Simulation summary

Compound & Space group & Case & Method & Remark & Result & observed \\
\hline
tetragonal thallium indium telluride & - & biaxial ε∥ = -3%, (100) plane & HSE06@PBE & - & theoretical band gap Eg 0.97 eV & unstrained TlInTe2 (I4/mcm): band gap = 0.86 eV (indirect) \\
stannite-type ZnCu2SiTe4 & - & - & hybrid DFT (HSE06) & - & theoretical band gap Eg 1.03 eV & band gap = 1.47 eV (stannite, 300 K, direct) \\
InZn2Sb2 & P-3m1 & - & rMS-RPBEl & - & density of states within about 0.2 eV of the Fermi energy 0.323 states/eV per atom & - \\
diindium trioxide & Cmc2_1 & biaxial ε∥ = +1.5%, (001) plane & DFT (r2SCAN) & - & cell volume per atom 19.7 A^3/atom & unstrained In2O3 (R-3c): volume = 12.61 Å³/atom (diffraction) \\
BiLaZn2O6 & R-3 & shear strain of +3.6% between the [11-20] and [1-100] directions & evGW@r²SCAN & - & theoretical band gap Eg 4.43 eV & - \\
CoRuVSi3 & Pmm2 & - & rev-vdW-DF2 & - & density of states within about 0.2 eV of the Fermi energy 0.536 states/eV per atom & - \\
D019 InNi3 & - & - & DFT (r2SCAN) & - & theoretical band gap Eg 0.00 eV & band gap = 0 eV (a metal, no gap) \\
SnC6Si & Amm2 & +1% uniaxial strain along [010] & r²SCAN+rVV10 & - & cell volume per atom 15.8 A^3/atom & - \\
stannic selenide & R-3m & [11-20] axis strained uniaxially by +1% & r²SCAN+D3(BJ) & - & cell volume per atom 26.8 A^3/atom & unstrained SnSe2 (P-3m1): volume = 25.64 Å³/atom (diffraction) \\
MnGeO4 & C2/m & - & r²SCAN+rVV10 & - & ρ 5.006 g cm⁻³; mean nearest-neighbour distance 1.901 Å; lattice parameter along the a axis 10.24 Å; b lattice parameter 2.853 Å; lattice parameter c 4.961 Å; ∠(a, c) of the conventional cell 118.8 deg & - \\
SrHfP2O8 & P-3m1 & - & LAK & - & hole effective mass (harmonic mean over directions) 2.189 mₑ & - \\
CuCo2Zr3 & Cmmm & - & EAM (force field) & - & modulus of rigidity (Hill average) 43.03 GPa; Young's modulus (Voigt–Reuss–Hill average) 116.0 GPa; Voigt-Reuss-Hill Poisson ratio ν_VRH 0.347; longitudinal sound velocity vl (polycrystalline) 4.853 km s⁻¹; speed of sound (shear waves, polycrystal) 2.347 km s⁻¹; Debye characteristic temperature from elastic data 310.9 K & - \\
CdAg2SiSe2Te2 & Fmm2 & - & hybrid DFT (HSE06) & - & theoretical Eg (direct) 1.044 eV & - \\
TaLaN2O & Fmmm & initial structure: C2/m & HLE17 & - & median optical transition energy E_med 3.263 eV & - \\
Ge3S4Te2 & P-3m1 & - & DFT (LDA) & - & density of states within about 0.2 eV of the Fermi energy 0.519 states/eV per atom & - \\
FeRh5 & P4/mmm & under an applied pressure of 15 GPa & DFT (PBEsol) & not the ground state & density of states within about 0.2 eV of the Fermi energy 1.207 states/eV per atom; spin polarization around the Fermi energy 4.96 %; maximum local spin moment 2.061 μ_B; E_MCA (positive: easy axis, negative: easy plane) -0.044 meV/atom; Ku -0.561 MJ/m³; orbital magnetic moment μL of the most magnetic species 0.053 μ_B & - \\
HfZr3Pb2As2 & P-3m1 & P-3m1 order with 17% unlike pairs & PET-OMat-S (machine-learned potential) & - & speed of sound (shear waves, polycrystal) 1.801 km s⁻¹; Debye characteristic temperature from elastic data 212.2 K & - \\
Sn4Co & P4/nbm & - & AM05 & doubtful & density of states within about 0.2 eV of the Fermi energy 0.404 states/eV per atom & - \\
RbCsBrI & P4/mmm & under uniaxial strain of -3% in the [100] direction, other dimensions fixed & optB88-vdW & - & ΔE vs. the undeformed cell 2.606 meV/atom; uniaxial stress (+ tensile, − compressive) -0.580 GPa & - \\
KTlAu2I4 & I222 & -2.4% biaxial strain in the (010) plane & DFT (r2SCAN) & - & cell volume per atom 38.5 A^3/atom & - \\
AgMnSc2 & P4/mmm & - & DFT (r2SCAN) & doubtful: it includes the strain energy of another functional's geometry & formation energy from the elements -0.09 eV per atom & - \\
ReLaRb2N4 & I-4 & under an applied pressure of 0.5 GPa & hybrid DFT (HSE06) & - & lattice parameter along the a axis 6.281 Å; lattice parameter c 8.736 Å; ρ 5.320 g cm⁻³; mean nearest-neighbour distance 2.186 Å; volume strain εV -1.352 % & - \\
Al5GaB2N8 & P3m1 & - & PET-OMat-S (machine-learned potential) & - & modulus of rigidity (Hill average) 91.12 GPa; Young's modulus (Voigt–Reuss–Hill average) 238.8 GPa; stiffness matrix element C11 317.4 GPa; stiffness matrix element C12 189.2 GPa; stiffness matrix element C13 99.32 GPa; stiffness matrix element C33 484.7 GPa & - \\
BiCuO2 & R-3m & - & DFT (PBEsol) & - & theoretical band gap Eg 0.41 eV & - \\
In3Ga5As8 & R3m & at 1 GPa & DFT (r2SCAN) & - & cell volume per atom 24.5 A^3/atom & - \\
Cu2PtSc & P4/mmm & - & MN12-SX & - & theoretical band gap Eg 0.00 eV & - \\
UNiBi2 & P4/nmm & - & r²SCAN+SOC & not the ground state & density of states within about 0.2 eV of the Fermi energy 0.833 states/eV per atom; maximum local spin moment 2.265 μ_B; largest magnitude of the atomic orbital moment μL 1.295 μ_B & - \\
Na2H16SO12 & P-1 & - & DFT (LDA) & - & electron effective mass m* 0.52 mₑ & - \\
Pt2Ta3ZrGe4 & Cm & [001] axis strained uniaxially by +1% & HSE12+SOC & - & theoretical band gap Eg 0.00 eV & - \\
In6Te2S & C2/m & - & PET-OMat-S (machine-learned potential) & without LO-TO splitting & highest-frequency Γ mode without LO–TO splitting 131 cm⁻¹ & - \\
Co3Ag3Mo2 & Amm2 & - & EAM (force field) & - & cell volume per atom 14.9 A^3/atom & - \\
AuCuCs2Cl2Br4 & I4/mmm & [100] axis strained uniaxially by -2% & PBE0 & - & theoretical band gap Eg 1.85 eV & - \\